NaLi$_2$MoF$_6$ [R$\bar{3}$, No. 148], uniaxial [0001] strain of +3% / PBEsol+SOC / maximum site-projected spin moment: 2.537 Bohr magnetons / maximum on-site orbital magnetic moment (absolute value): 0.068 Bohr magnetons
BaCoSO [P21/m] / OFR2 / maximum site-projected spin moment: 2.217 Bohr magnetons [experiment: BaCoSO (orthorhombic, BaZnSO type, Cmcm): ordered moment = 3.017 μB (single crystal, for Co, 100 K, neutron Laue diffraction refinement)]
Na$_2$MnSnS$_4$ [I$\bar{4}$, No. 82], +2% isotropic strain within the (001) plane / PBE0 / maximum site-projected spin moment: 4.469 Bohr magnetons
MgVO$_2$ [C2/m, No. 12] / AM05+SOC / maximum site-projected spin moment: 2.227 Bohr magnetons / maximum on-site orbital magnetic moment (absolute value): 0.032 Bohr magnetons
orthorhombic CuGeO$_3$, +1% (001) biaxial strain, out-of-plane dimension fixed / HSE06+D3(BJ) (remark: not the ground state) / maximum site-projected spin moment: 0.777 Bohr magnetons / E(ε) − E(0): 1.611 meV/atom / mean in-plane normal stress in the tension-positive convention: 2.136 GPa
CuCd2As2O8 [P-1] / HSE06 / maximum site-projected spin moment: 0.741 Bohr magnetons
PrAlSe$_2$ [Pm, No. 6], keeping the PrGaSe$_2$ lattice / PBEsol+SOC / maximum site-projected spin moment: 1.905 Bohr magnetons / maximum on-site orbital magnetic moment (absolute value): 1.711 Bohr magnetons
InMnGaF6 [P312], -1.5% biaxial strain in the (0001) plane / PBEsol0 / maximum site-projected spin moment: 4.434 Bohr magnetons / E(ε) − E(0): 2.245 meV/atom / mean in-plane normal stress in the tension-positive convention: -1.454 GPa
LaMnSbO$_6$ [P312, No. 149] / MS0 / maximum site-projected spin moment: 2.727 Bohr magnetons
CoPt$_3$O$_6$ [Cmmm, No. 65], under 8 GPa pressure / r2SCAN+rVV10 (remark: not the ground state) / maximum site-projected spin moment: 2.648 Bohr magnetons
KTbS2 [R-3m] / HSE06 / maximum site-projected spin moment: 5.899 Bohr magnetons
NiGeO$_3$ [R3c, No. 161] / LDA (remark: not the ground state) / maximum site-projected spin moment: 1.503 Bohr magnetons
GdVO$_4$ [P4/nbm, No. 125], uniaxial [110] strain of -3%, laterally clamped / HSE06 / maximum site-projected spin moment: 6.949 Bohr magnetons / E(ε) − E(0): 7.433 meV/atom / uniaxial tensile stress (negative in compression): -6.758 GPa
NaMnSb [P4/nmm] / r2SCAN+rVV10 / maximum site-projected spin moment: 4.459 Bohr magnetons [experiment: ordered moment = 4.08 μB (PbFCl type, for Mn, extrapolated to 0 K)]
PuCl$_3$ [P6$_3$/m, No. 176], +1.5% isotropic strain within the (0001) plane / sX-LDA / maximum site-projected spin moment: 5.000 Bohr magnetons
MnMg$_3$Se$_4$ [P$\bar{4}$2m, No. 111] / HISS / maximum site-projected spin moment: 4.607 Bohr magnetons
HfVF$_6$ [Fm$\bar{3}$m, No. 225] / PBEsol+SOC / maximum site-projected spin moment: 2.628 Bohr magnetons / maximum on-site orbital magnetic moment (absolute value): 0.055 Bohr magnetons
paramontroseite VO$_2$, +2.4% isotropic strain within the (010) plane / HSE06 / maximum site-projected spin moment: 0.894 Bohr magnetons / E(ε) − E(0): 10.62 meV/atom / mean in-plane normal stress in the tension-positive convention: 6.569 GPa
ilmenite-type MnNiO$_3$ [R$\bar{3}$, No. 148], -1% isotropic strain within the (0001) plane / vdW-DF-cx / maximum site-projected spin moment: 2.385 Bohr magnetons [experiment: unstrained MnNiO3 (R-3): ordered moment = 2.2 μB (for Mn, neutron diffraction)]
Cs2VF4 [I4/mmm] / PBEsol / maximum site-projected spin moment: 2.319 Bohr magnetons
RuCuBi2O6 [R3], at 4 GPa / HISS (remark: not the ground state) / maximum site-projected spin moment: 1.771 Bohr magnetons
hcp Co, +4.5% [1$\bar{1}$00]/[0001] shear strain / r2SCAN (remark: doubtful: the cells may differ in a second way, such as a distortion that only some of them made, so their differences needn't come from the stated change) / maximum site-projected spin moment: 1.846 Bohr magnetons / E(ε) − E(0): 2.396 meV/atom / shear stress τ: 3.050 GPa [experiment: unstrained Co (P63/mmc): ordered moment = 1.71 μB (powder, for Co)]
Cs$_2$BaMnBr$_6$ [P$\bar{3}$m1, No. 164] / B1WC / maximum site-projected spin moment: 4.528 Bohr magnetons
La$_2$Mn$_2$O$_3$Te$_2$ [I4/mmm, No. 139], -2.4% isotropic strain within the (100) plane / HSE06 (remark: doubtful: the result may have an error that comes from the set-up or the analysis) / maximum site-projected spin moment: 4.253 Bohr magnetons
CuAlF$_5$ [Immm, No. 71] / HSE06 / maximum site-projected spin moment: 0.860 Bohr magnetons
Sr$_2$FeTaO$_6$ [Fm$\bar{3}$m, No. 225] / PBEsol+U (remark: not the ground state) / maximum site-projected spin moment: 4.404 Bohr magnetons
L12 MnNi$_3$, uniaxial [001] strain of -2% / HISS / maximum site-projected spin moment: 4.058 Bohr magnetons [experiment: unstrained MnNi3 (Pm-3m): ordered moment = 3.2 μB (for Mn, ordered alloy)]
GeV$_2$S$_4$Se$_2$ [P$\bar{3}$m1, No. 164] / HSE06 / maximum site-projected spin moment: 1.274 Bohr magnetons
PbSc$_2$RuO$_6$ [R3, No. 146], +1% isotropic strain within the (0001) plane / r2SCAN / maximum site-projected spin moment: 1.285 Bohr magnetons / E(ε) − E(0): 2.011 meV/atom / mean in-plane normal stress in the tension-positive convention: 2.568 GPa
CdNiSnSe$_4$ [I$\bar{4}$, No. 82], keeping the CdZnSnSe$_4$ lattice / HSE06 / maximum site-projected spin moment: 1.328 Bohr magnetons
TiMnTe$_4$ [P$\bar{3}$m1, No. 164], under 1.5 GPa pressure / HISS / maximum site-projected spin moment: 4.078 Bohr magnetons
Fr2MnI2Cl4 [I4/mmm] / PBEsol+SOC / maximum site-projected spin moment: 3.058 Bohr magnetons / maximum on-site orbital magnetic moment (absolute value): 0.011 Bohr magnetons